Computed values

At the PET-OMat-S (machine-learned potential) level, AlGaSb₂O₈ (P2, no. 3) (biaxially strained by +1% in the (001) plane) shows an energy difference ΔE with respect to the unstrained lattice of 2.208 meV per atom and a mean in-plane normal stress in the tension-positive convention of 3.249 GPa. In experiments on TeO2 (P41212) at ambient pressure, the volume is 14.70 Å³/atom (diffraction). At the PBEsol level, tellurium dioxide (C2, no. 5) (under an applied pressure of 3 GPa) shows an average volume per atom of 13.8 Å^3/atom. Experimentally, AgGaTe2 (I-42d) has a band gap of 1.32 eV (chalcopyrite, 298 K, direct). According to evGW0@r²SCAN, chalcopyrite silver gallium telluride has a calculated band gap of 1.27 eV. According to PBEsol, Mg₂Sc₂Pt₄B (I4/mmm, no. 139) has a calculated band gap of 0.00 eV. According to PBEsol, CaAg₂GaS₄ (I4̄2m, no. 121) has a C33 of 79.26 GPa, a C44 of 12.72 GPa, a ν (Hill average) of 0.355, a polycrystalline P-wave velocity of 4.345 km s⁻¹, an aggregate shear-wave velocity V_S of 2.058 km s⁻¹ and a θ_D from elastic constants of 253.4 K. According to r2SCAN, Pb₂C (I4̄m2, no. 119) has an average volume per atom of 25.0 Å^3/atom. According to r2SCAN, Sr₂Y₂AgAuSe₆ (Amm2, no. 38) has an average electron effective mass of 0.83 mₑ. At the PBEsol level, WRuAg₂ (Cmcm, no. 63) (keeping the WRuIr₂ lattice) shows a mean density of states in a window of roughly ±0.2 eV centred on E_F of 0.758 states/eV per atom.